Simulation summary

1. CdI2-type germanium diiodide: revPBE (remark: it relaxed far from the starting structure) atomic volume 53 Å^3/atom; vs experiment: GeI2 (P-6m2): volume 32.94 Å³/atom (diffraction)
2. lead germanate (No. 143): HSEsol B$_{0}$ 37 GPa; vs experiment: bulk modulus 39.44 GPa (trigonal, single crystal, 298 K, Hill average of single-crystal constants, adiabatic, resonance)
3. EuO (Fm-3m): BLYP B$_{0}$ 88 GPa; vs experiment: bulk modulus 92 GPa (single crystal, 78 K, adiabatic)
4. CuBaB$_{2}$O$_{5}$ (No. 5), on the r2SCAN+rVV10 structure: HSE06 (remark: on the structure from r²SCAN+rVV10) electronic dielectric constant 2.96